Calculated properties

Compound & Symmetry & Case & Functional & Remark & Result & measured \\
\hline
B4P3N & Imm2, orthorhombic & - & LDA & - & frequency of the lowest Γ-point optical mode (negative values denote imaginary frequencies) -43.96 cm-1 & - \\
beta-indium monoselenide & - & -0.5% strain applied along the [11-20] axis & HSE06+D3 & without LO-TO splitting & ω_max(Γ) 231 cm-1 & unstrained InSe (P63/mmc): highest zone-centre phonon 226.7 cm⁻¹ (single crystal, Raman) \\
A15 V3Ge & - & -1.2% strain applied along the [110] axis & PBEsol & - & volume per atom 13.0 Å3/atom & unstrained V3Ge (Pm-3n): volume 13.55 Å³/atom (diffraction) \\
B2AsP & P3m1, trigonal & periodic 4/4 multilayer & PET-MAD-S 1.6 (machine-learned potential) & - & volume per atom 12.7 Å3/atom & - \\
Cu5Ag3 & Amm2 & - & EAM (force field) & - & bulk modulus 113 GPa & - \\
rock-salt SnSe & Fm-3m & -1.2% uniaxial strain along [110] & PBEsol & - & strain-induced change in total energy 0.711 meV/atom; uniaxial stress (tension positive) -0.720 GPa & - \\
ordered LiBa0.5Ca0.5P & P-3m1, trigonal & - & r2SCAN+SOC & - & formation enthalpy -1.15 eV atom⁻¹ & - \\
MgCdZnO3 & P3m1, trigonal & -0.75% strain applied along the [1-100] axis & LDA+U & - & calculated minimum direct energy gap 0.581 eV & - \\